Calculations on hexagonal CuNiLa$_2$Ge$_2$ in P-6m2 ((0001) in-plane biaxial strain of +1%) with MACE-MPA-0 (machine-learned potential) yield an E(ε) − E(0) of 1.558 meV atom⁻¹ and an average in-plane stress (σ$_{xx}$ + σ$_{yy}$)/2 (tensile > 0) of 1.119 GPa.

Calculations on SrZrSb in I4/mmm (+3.6% biaxial strain in the (001) plane) with LDA yield a DOS near E$_F$ (about ±0.2 eV) of 1.020 states/eV per atom and an average in-plane stress (σ$_{xx}$ + σ$_{yy}$)/2 (tensile > 0) of 3.506 GPa.

With LDA, we obtain for orthorhombic Cu$_7$Ni$_5$ in Cmmm (remark: doubtful: it includes the strain energy of another functional's geometry) an enthalpy of formation of 0.02 eV per atom.

Calculations on orthorhombic Al$_4$RhCoIr in Amm2 with HSE06 yield a DOS near E$_F$ (about ±0.2 eV) of 0.275 states/eV per atom.

Calculations on Mn2GeBr6 in C2/m with rVV10 yield a volume of 28.0 Å3/atom.

With HISS, we obtain for tetragonal MnPtHf in I4mm a volume of 17.6 Å3/atom.

Calculations on rhombohedral Au$_4$CaP$_2$ in R-3m with r2SCAN yield a volume of 19.1 Å3/atom.

With r2SCAN, we obtain for trigonal NiSn$_2$F$_6$ in P-3 (ferromagnetic) a hole effective mass (harmonic mean over directions) of 2.982 mₑ and a maximum site-projected spin moment of 1.748 μ_B.

Calculations on tetragonal Si in P4$_3$2$_1$2 with PBEsol yield an elastic stiffness c33 of 112.6 GPa, an elastic stiffness c44 of 62.64 GPa, a VRH Poisson's ratio of 0.189, a Vickers hardness predicted by an empirical model of 9.087 GPa, a longitudinal sound speed in the polycrystalline material of 7.756 km s⁻¹ and a v$_t$ (polycrystal) of 4.804 km s⁻¹. Experiment gives Si (Fd-3m) a longitudinal speed of sound of 8.43 km/s (approximate, anisotropic) and a transverse speed of sound of 5.41 km/s. Experiment gives Si (cubic, Fd-3m) a Poisson's ratio of 0.28. Experiment gives Si (diamond, Fd-3m) a Knoop hardness of 1150 kgf/mm² (300 K).

Calculations on Pb3MoO6 in C2/m (-3% biaxial strain in the (001) plane) with PET-MAD-S 1.6 (machine-learned potential) yield a volume of 15.1 Å3/atom.

With LDA, we obtain for tetragonal Bi$_2$YLa in P4/mmm (remark: without LO-TO splitting) a highest optical phonon frequency at Γ of 143 cm⁻¹.

Calculations on RbMnSe2 in C2/c with SevenNet-0 (machine-learned potential) yield a bulk modulus K of 10 GPa.

With r2SCAN, we obtain for rhombohedral Al$_3$In$_4$Sb$_2$As$_5$ in R3m ((10-10) in-plane biaxial strain of -1.6%) a volume of 27.3 Å3/atom.

Calculations on tetragonal In$_2$PdCoZr$_2$Mg$_2$ in P-4m2 with LDA yield a DOS near E$_F$ (about ±0.2 eV) of 0.418 states/eV per atom.

Calculations on rhombohedral TlSbTe$_2$ in R-3m (3 GPa) with PBEsol yield a volume of 30.2 Å3/atom. When TlSbTe2 (R-3m) at ambient pressure is measured, the volume is 32.93 Å³/atom (diffraction).

With LDA, we obtain for monoclinic NbMnS$_4$ in P2/m (remark: doubtful: it relaxed to a cell whose proportions differ from the given one's by over 8%) a theoretical band gap E$_g$ of 0.00 eV.

Calculations on tetragonal HgPb$_3$Te$_4$ in P4/mmm (8 GPa) with rMS-RPBEl yield a volume of 28.5 Å3/atom.

Calculations on orthorhombic Mo$_3$CAs in Cmcm (under biaxial strain of +1.5% in the (001) plane, other dimensions fixed) with r2SCAN yield a DOS near E$_F$ (about ±0.2 eV) of 0.751 states/eV per atom, an E(ε) − E(0) of 8.529 meV atom⁻¹ and an average in-plane stress (σ$_{xx}$ + σ$_{yy}$)/2 (tensile > 0) of 6.346 GPa.

With r2SCAN, we obtain for Ag7Cu2Sn3 in P3m1 a theoretical band gap E$_g$ of 0.00 eV.

With r2SCAN, we obtain for orthorhombic Ga$_2$MgO$_4$ in Cmce a volume of 10.9 Å3/atom.

Calculations on cubic NiCdRbCsF$_6$ in F-43m ((111)-layered antiferromagnetic order) with AM05 yield a magnetic moment of 0.00 μ_B/atom.

With r2SCAN, we obtain for tetragonal Nb$_5$BaO$_8$ in P4/m ((001) in-plane biaxial strain of +0.75%) a volume of 13.1 Å3/atom.

With HSE06+D3, we obtain for rhombohedral H$_4$GeNBr$_3$ in R3 (lattice fixed to that of H$_4$GeNCl$_3$) (remark: doubtful: two programs disagree under rev-vdW-DF2) a theoretical band gap E$_g$ of 2.15 eV.

Calculations on ordered Ti$_3$Mo$_{0.5}$W$_{0.5}$Fe$_2$ in No. 139 with r2SCAN yield an enthalpy of formation of -0.11 eV per atom.